Computed values

KCaSbI$_6$ (11$\bar{2}$0) surface in P312, d$_{slab}$ = 15.7 Å
functional: AM05
CBM depth below vacuum: 3.9 eV

Hf2STe3 in C2/m, sheet, 1 layer
functional: HSE12
CBM depth below vacuum: 4.6 eV

Pt$_3$TeS$_4$Se in R3, nanosheet, 1L nanosheet
functional: r2SCAN+D3(BJ)
remark: doubtful
CBM depth below vacuum: 4.0 eV

SnZnO2 in P-1, (001) surface, 22.2 Å film
functional: DFT-LDA
CBM depth below vacuum: 4.1 eV

CdS (101) surface in P4$_2$/mnm, d$_{slab}$ = 10.7 Å
functional: HISS
CBM depth below vacuum: 3.9 eV
expt.: CdS (P63mc): electron affinity = 4.8 eV (single crystal, photoemission)

Pb$_3$Sn$_3$S$_2$Se$_4$ (10$\bar{1}$0) surface in P$\bar{3}$m1, d$_{slab}$ = 7.3 Å
functional: HSE06 hybrid DFT
CBM depth below vacuum: 4.1 eV

Cu$_2$CdGeS$_3$Te (010) surface in Cm, d$_{slab}$ = 15.8 Å
functional: DFT (PBEsol)
CBM depth below vacuum: 4.6 eV

CrCl$_3$, nanosheet
functional: SOGGA
CBM depth below vacuum: 4.6 eV

Sc2Te3 in R-3, (11-20) surface, 7.0 Å film
functional: DFT (PBEsol)
CBM depth below vacuum: 4.6 eV

Pb$_5$CdS$_6$ (010) surface in C2/m, d$_{slab}$ = 12.3 Å
functional: DFT-LDA
CBM depth below vacuum: 3.7 eV

ZrSn$_2$S$_2$Se$_4$ in C2/m, nanosheet, 1L nanosheet
functional: HISS
CBM depth below vacuum: 5.4 eV

PdSe6I2 in P-1, sheet, 1 layer
functional: EV93
CBM depth below vacuum: 4.0 eV

Cs$_2$Ga$_2$As$_2$O, (110)-oriented film, around 8 Å in thickness, indices relative to the ordered structure's axes, outermost Cs exchanged for Tl
functional: HISS
CBM depth below vacuum: 2.9 eV

Sn$_2$SiGe$_3$ (100) surface in I$\bar{4}$m2, d$_{slab}$ = 8.4 Å, hydrogen termination
functional: r2SCAN+D3(BJ)
CBM depth below vacuum: 3.6 eV

HfSn$_4$S$_9$Se in Cm, nanosheet, 1L nanosheet
functional: rVV10
CBM depth below vacuum: 5.9 eV

CaMgS$_2$ (001) surface in Cmcm, d$_{slab}$ = 10.9 Å
functional: rSCAN
CBM depth below vacuum: 1.8 eV

CsNa$_5$Bi$_2$ (11$\bar{2}$0) surface in P3m1, d$_{slab}$ = 13.6 Å
functional: N12-SX
CBM depth below vacuum: 2.8 eV

ScGaAl$_2$O$_6$ (10$\bar{1}$0) surface in P$\bar{3}$m1, d$_{slab}$ = 8.2 Å
functional: r2SCAN meta-GGA
CBM depth below vacuum: 3.4 eV

SrMn$_2$F$_6$ (10$\bar{1}$1) surface in P$\bar{3}$1m, d$_{slab}$ = 10.5 Å
functional: DFT (PBEsol)
CBM depth below vacuum: 2.6 eV

Sr$_4$SbTe$_2$Cl (100) surface in I4/mmm, d$_{slab}$ = 16.3 Å
functional: r2SCAN meta-GGA
CBM depth below vacuum: 2.3 eV

wolframite-type GaNbO$_4$ (001) surface, d$_{slab}$ = 4.9 Å
functional: TM
CBM depth below vacuum: 4.2 eV

CaAl2Se4 in I422, (100) surface, 11.2 Å film
functional: SCAN
CBM depth below vacuum: 3.2 eV

K2PtSb2 in Cmcm, (100) surface, 13.8 Å film
functional: DFT (PBEsol)
CBM depth below vacuum: 2.5 eV

CdSn$_2$O$_2$Br$_2$ in C2/m, nanosheet, 1L nanosheet
functional: HSE06 hybrid DFT
CBM depth below vacuum: 3.1 eV

In$_2$Sb$_4$Se$_4$Te$_5$ in Cm, nanosheet, 1L nanosheet
functional: rVV10
remark: doubtful
CBM depth below vacuum: 5.0 eV

NaZnAsO$_4$ (100) surface in I$\bar{4}$, d$_{slab}$ = 12.8 Å
functional: DFT (PBEsol)
CBM depth below vacuum: 4.4 eV

W$_2$MoS$_4$Te$_2$ in Cm, nanosheet, N = 2 layers
functional: rev-vdW-DF2
remark: doubtful
CBM depth below vacuum: 3.5 eV

Mg3Pb4Se7 in C2/m, (110) surface, 8.0 Å film
functional: DFT (PBEsol)
CBM depth below vacuum: 3.3 eV

RbLiWO4 in I-4, (100) surface, 14.4 Å film
functional: DFT (PBEsol)
CBM depth below vacuum: 2.5 eV

Ca$_2$ScBiO$_6$ (010) surface in P2$_1$/c, d$_{slab}$ = 11.5 Å
functional: DFT (PBEsol)
CBM depth below vacuum: 4.8 eV

AsP$_5$, neutral $\mathrm{P_{As}}$ in a sheet, 30-site supercell
functional: DFT-LDA
remark: doubtful
CBM depth below vacuum: 4.5 eV

BaCuBiSe$_3$ (010) surface in P2$_1$/m, d$_{slab}$ = 10.4 Å
functional: r2SCAN meta-GGA
CBM depth below vacuum: 3.2 eV